Computed values

Calculations on Cl6CsNa2Sc [R3] with PET-OMAD-S (machine-learned potential) yield a lowest optical phonon at the zone centre (negative if imaginary) of 60.49 cm⁻¹. Calculations on CaN2Sn [I-42d] with DFT-r2SCAN yield a mean electron mass of 0.27 m_e. With DFT-HSE06, we obtain for BaOPoZn [P6_3mc] a calculated smallest direct gap of 1.826 eV. Calculations on InGa2AlAs4 [Pmm2] with AM05 (remark: doubtful: it includes the strain energy of another functional's geometry) yield an energy of formation of -0.31 eV/atom. Calculations on GaN [R3m] (at 2.5 GPa) with DFT-r2SCAN (remark: without LO-TO splitting) yield a top optical phonon of 734 cm-1. In experiments on GaN (F-43m) at ambient pressure, the highest zone-centre phonon is 552 cm⁻¹. Calculations on In5NP4 [I-4] with GFN1-xTB (tight binding) (remark: without LO-TO splitting) yield a top optical phonon of 393 cm-1. With PET-OMAD-S (machine-learned potential), we obtain for Al2NP [P3m1] (+1% biaxial strain in the (0001) plane) a volume of 15.1 Å³/atom. Calculations on Cd2HgSTe2 [Imm2] with LAK yield a hole mass (harmonic mean over directions) of 0.175 m_e. With optPBE-vdW, we obtain for VSnTaS6 [P3m1] a net moment of 0.12 μB/atom. With DFT-PBEsol, we obtain for Zn4SnSb [P4/mmm] a density of 6.587 g/cm³, a mean distance to the nearest neighbour of 2.656 Å, a lattice constant a of 4.934 Å, a lattice constant c of 5.198 Å and a mean distance from the Zn site to its 10 nearest neighbours of 3.031 Å. Calculations on PdRuTi4 [P4/mmm] (-1% biaxial strain in the (001) plane) with PET-MAD-S 1.6 (machine-learned potential) yield a lowest optical phonon at the zone centre (negative if imaginary) of 99.37 cm⁻¹. Calculations on GeHg2P4Si [I-4] with DFT-PBEsol (remark: doubtful) yield a mean electronic relative permittivity of 15.51 and a long-wavelength refractive index (mean over directions) of 3.939. With DFT-PBEsol, we obtain for Al3CuNiPtZr3 [P-6] a lowest optical phonon at the zone centre (negative if imaginary) of 111.5 cm⁻¹, a resistivity from phonons at 300 K (in the basal plane) of 106.2 μΩ cm, a resistivity from phonons at 300 K (along c) of 30.23 μΩ cm, an electron-phonon coupling constant λ of 0.363 and an electrons' mean free path at 300 K of 4.893 nm. With MACE-MPA-0 (machine-learned potential), we obtain for Ni5Al [Cmmm] (-1.5% uniaxial strain along [001]) (remark: without LO-TO splitting) a top optical phonon of 306 cm-1. With DFT-HSE06, we obtain for NiRh4 [Immm] (remark: without LO-TO splitting) a top optical phonon of 237 cm-1. With DFT-HSE06, we obtain for In5P3Sb2 [R3m] a calculated band gap of 0.00 eV. Calculations on AuTiV2 [F-43m] (on the lattice of TiV2Ir) with DFT-HSE06 yield a density of states within about 0.2 eV of the Fermi level of 0.917 states/eV per atom and a mean Fermi velocity of 2.876 10⁵ m/s. With DFT-HSE06, we obtain for Li2S3SeTa2 [P3m1] (+1.5% uniaxial strain along [1-100]) a calculated smallest direct gap of 1.648 eV. Calculations on Ti2Te [P63/mmc] with PET-OMAD-S (machine-learned potential) yield an energy of formation of -0.35 eV/atom. With PET-OMat-S (machine-learned potential), we obtain for Al2O5Sr2 [C2/m] a shear modulus (Hill average) of 60.42 GPa, a Young's modulus (Hill average) of 152.8 GPa, a Poisson's ratio (Hill average) of 0.265, a longitudinal speed of sound in a polycrystal of 6.603 km/s, a transverse speed of sound in a polycrystal of 3.734 km/s and an elastic Debye temperature of 523.6 K. With GAM, we obtain for AsCuN2 [I-42d] a shear modulus (Hill average) of 67.07 GPa, a Young's modulus (Hill average) of 172.0 GPa, an elastic constant C11 of 189.4 GPa, an elastic constant C12 of 88.70 GPa, an elastic constant C13 of 107.7 GPa and an elastic constant C33 of 202.7 GPa. With DFT-PBEsol, we obtain for Fe2MnNi [I4/mmm] (-1% biaxial strain in the (001) plane) (remark: doubtful) a volume of 10.6 Å³/atom. With DFT-r2SCAN, we obtain for Cs2Se3Ti [Cmcm] (-2% biaxial strain in the (010) plane) a lowest optical phonon at the zone centre (negative if imaginary) of 24.09 cm⁻¹. With DFT-PBEsol, we obtain for Al2CuTa3 [P2/m] a density of states within about 0.2 eV of the Fermi level of 0.522 states/eV per atom, a shear modulus (Hill average) of 65.03 GPa, a Young's modulus (Hill average) of 173.4 GPa, a Drude plasma energy (mean over directions) of 4.539 eV, a resistivity times mean free path, ρλ (mean over directions) of 12.64 10⁻¹⁶ Ω m² and a Poisson's ratio (Hill average) of 0.334. With DFT-r2SCAN, we obtain for In2O2Sr2Te3 [C2/m] (remark: doubtful) a static permittivity of 32.9. With DFT-HSE06, we obtain for CrV7 [I4/mmm] (+1.5% biaxial strain in the (001) plane) a calculated band gap of 0.00 eV. Calculations on TiNb5W2Al4 [I4mm] (+2.4% shear strain between [110] and [001]) with DFT-PBEsol yield a lowest optical phonon at the zone centre (negative if imaginary) of 43.36 cm⁻¹. With DFT-r2SCAN, we obtain for wolframite-type ScTaO4 [P2/c] (-2% uniaxial strain along [100]) a lowest optical phonon at the zone centre (negative if imaginary) of 115.8 cm⁻¹, a mean electronic relative permittivity of 4.663 and a long-wavelength refractive index (mean over directions) of 2.159. Calculations on Co2SiZn2 [P-3m1] with MS2 yield an energy of formation of -0.10 eV/atom. With DFT-HSE06, we obtain for FeNi4 [Immm] a net moment of 1.31 μB/atom. When Fe0.2Ni0.8 (alloy, Fm-3m) is measured, the saturation moment per atom is 1.04 μB. Calculations on Mg4S2SeTe [R3m] with r²SCAN0 yield a calculated band gap of 3.24 eV. Calculations on AlIn2Zr [I-4m2] with DFT-PBEsol yield a density of states within about 0.2 eV of the Fermi level of 0.358 states/eV per atom, a mean Fermi velocity of 6.082 10⁵ m/s, a shear modulus (Hill average) of 62.77 GPa, a Young's modulus (Hill average) of 154.2 GPa, an elastic constant C11 of 159.2 GPa and an elastic constant C12 of 87.71 GPa.